Computed values

Fe3As (space group Pm-3m); MACE-MPA-0 (machine-learned potential); cell volume per atom: 12 Å³/atom
YPd2Si (space group P63/mmc), (10-10) surface, 3.7 Å film; r2SCAN+rVV10; WF: 3.5 eV
MnGa5 (space group I4/mcm), Ge substituting for Ga (9-fold site), 1 in 20; GGA-PBEsol; energy of substitution: -0.1 eV
ordered PbS0.125Se0.875 (space group Pmmm); revM11; computed largest eigenvalue gap in the neighborhood of the Fermi level: 5.569 eV; computed energy separation between the highest filled and lowest empty states: 5.569 eV
Ca2Bi2O7 (space group Imma), Ge_Bi center (site 2 of 2), site fraction 1/8; r²SCAN; a-axis lattice constant: 7.553 angstrom; unit cell dimension b: 10.54 angstrom; cell length c: 7.596 angstrom; ⟨dNN⟩ (dopant site, 6-fold coordination): 1.886 angstrom; relative change in volume per atom: -2.742 %
La2SnPbO2 (space group P4mm); TM (remark: doubtful); density of states within about 0.4 eV of the Fermi energy: 0.262 states/eV per atom
Ti2Ni2Ga (space group P4/mbm), neutral Ti_Ga center, 30-atom supercell, elemental reference states; rMS-RPBEl (remark: doubtful: it includes the strain energy of another functional's geometry); defect formation energy: 1.3 eV
orthorhombic ZnGeN2 (space group Pna21); GGA-PBEsol; cell volume per atom: 11 Å³/atom; vs measured: volume = 11.40 Å³/atom (diffraction)
SrCaNF (space group R3m); optB86b-vdW; computed lowest direct bandgap: 1.883 eV
Sr3CaZr4O12 (space group Pm); r²SCAN; electron band mass: 0.73 m0
TiCuAg3Al (space group Amm2); r²SCAN; formation energy per atom: 0.0 eV/atom
YPdAu4 (space group R3m), Zn substituting for Au (6-fold site), 1 in 16; r²SCAN; a-axis lattice constant: 5.410 angstrom; cell length c: 13.26 angstrom; ⟨dNN⟩ (dopant site, 6-fold coordination): 2.583 angstrom; relative change in volume per atom: -1.107 %
α-La2W2O9, Gd_La center (site 1 of 2), site fraction 1/4; SCAN+rVV10; net magnetic moment of the simulation cell (spin only): 7 μB; maximum atom-resolved spin moment: 6.825 μB
InAl2B2As5(010) slab (space group Cm), film thickness 3.8 Å; HSE; mean nearest-neighbour (NN) spacing: 2.176 angstrom; vertical distance between the film's topmost and bottommost nuclei: 3.397 angstrom; minimum interatomic distance: 1.981 angstrom
MnFeAu4Ag12 (space group P-1); GGA-PBEsol; ρ: 12.37 g/cc; mean nearest-neighbour (NN) spacing: 2.787 angstrom; a-axis lattice constant: 6.499 angstrom; unit cell dimension b: 7.478 angstrom; cell length c: 7.478 angstrom; avg. distance from Mn to its 12 NNs: 2.833 angstrom
HgAsP(11-20) slab (space group R3m), film thickness 3.5 Å; HISS+SOC; computed VBM–CBM gap: 0.0 eV
Mg2B (space group P-3m1), Ga substituting for B, 1 in 18; r²SCAN; energy of substitution: 1.9 eV
CuMnSnSe4 (space group Imma), neutral Sn_Mn center, periodic cell with 28 atoms; r²SCAN; density of states within about 0.4 eV of the Fermi energy: 0.277 states/eV per atom; degree of spin polarisation around EF: 17.60 %; net magnetic moment of the simulation cell (spin only): 9.484 μB; maximum atom-resolved spin moment: 4.073 μB
Ga2Al2NP3(11-20) slab (space group P3m1), film thickness 3.7 Å; GGA-PBEsol; mean nearest-neighbour (NN) spacing: 2.115 angstrom; vertical distance between the film's topmost and bottommost nuclei: 2.535 angstrom; minimum interatomic distance: 1.809 angstrom
RbHS (space group R3m), (11-20) surface, 7.7 Å film; HSE12s; computed lowest direct bandgap: 3.784 eV
K2SrSnBr6 (space group R3), Te_Br center (site 2 of 2), 16.7% Te substitution; r²SCAN; cell length c: 17.37 angstrom; ⟨dNN⟩ (dopant site, 4-fold coordination): 3.176 angstrom; relative change in volume per atom: -6.440 %
IrPt2Al3 (space group Fmmm), Ge_Al center (next to 4 Al, 2 Ir and 6 Pt), site fraction 1/12; MACE-MPA-0 (machine-learned potential); energy of substitution: 1.9 eV
ZrTiVN4 (space group Cmc21); r2SCAN+D3(BJ); formation energy per atom: -1.6 eV/atom
Ca2Pd6Ga (space group C2/m); r²SCAN; a-axis lattice constant: 9.708 angstrom; unit cell dimension b: 5.663 angstrom; cell length c: 6.106 angstrom; ρ: 8.061 g/cc; mean nearest-neighbour (NN) spacing: 2.587 angstrom; β angle of the conventional unit cell: 104.6 degrees